Calculated properties

- Pd2AuSn2 (P3m1), (11-20) surface, 6.7 Å film: PET-OMat-S (machine-learned potential) surface energy per unit area 0.69 J m-2
- lanthanum yttrium niobium oxide LaYNb2O8 (C2), neutral oxygen vacancy (VO) (site 1 of 4), 24 atoms/cell: PBE calculated widest DOS gap near the Fermi level E_F 2.547 eV, calculated energy of the lowest unoccupied state relative to the highest occupied state 0.882 eV
- Ga8TeSe3S4, 2D sheet: vdW-DF (remark: doubtful: it includes the strain energy of another functional's geometry) mixing enthalpy ΔH_mix with respect to Ga2SeS and Ga2TeS in the same 2D structure -0.422 meV per atom
- lead scandium niobium oxide Pb2ScNbO6 (Amm2), neutral interstitial copper (Cu_i), 30 atoms/cell: PBEsol+U calculated widest DOS gap near the Fermi level E_F 1.188 eV, calculated energy of the lowest unoccupied state relative to the highest occupied state 0.000 eV [experimental value: undoped Pb2ScNbO6 (alloy, Pm-3m): band gap 3.2 eV (optical absorption edge)]
- Al (C2/m): PBEsol calculated energy band gap 0.00 eV [experimental value: Al (Fm-3m): band gap 0 eV (a metal, no gap)]
- potassium manganese fluoride K2MnF4 (I4/mmm), (001) slab, 6.6 Å thick: PBEsol highest spin moment of any atom 4.108 Bohr magnetons
- ZrGeSi4N8 (F-43m): PBE (remark: doubtful: it includes the strain energy of another functional's geometry) formation energy from the elements -0.76 eV/atom
- ordered In0.75Ga0.25As (P-43m), germanium-for-gallium substitution (GeGa), 1-in-4 replacement: PBEsol calculated energy of the lowest unoccupied state relative to the highest occupied state 0.000 eV
- ordered Zr0.5Ti0.5Si (Pmc21), neutral zirconium vacancy (VZr), 32-atom supercell, elemental reference states: MACE-MPA-0 (machine-learned potential) E_form 3.51 eV
- ordered PtGe0.5Si0.5(100) surface (Pmma), 9.9 Å thick: PBE WF 4.76 eV
- BiSbSeTe2, iodine-for-tellurium substitution (ITe) (site 2 of 4) in a sheet, 1-in-8 replacement: PBE (remark: doubtful) cell spin magnetic moment 0.298 Bohr magnetons, highest spin moment of any atom 0.018 Bohr magnetons
- ordered Ge0.7Si0.3 (Cm), phosphorus-for-silicon substitution (PSi) (next to 3 Ge and 1 Si), 1-in-9 replacement: LAK calculated widest DOS gap near the Fermi level E_F 0.975 eV, calculated energy of the lowest unoccupied state relative to the highest occupied state 0.000 eV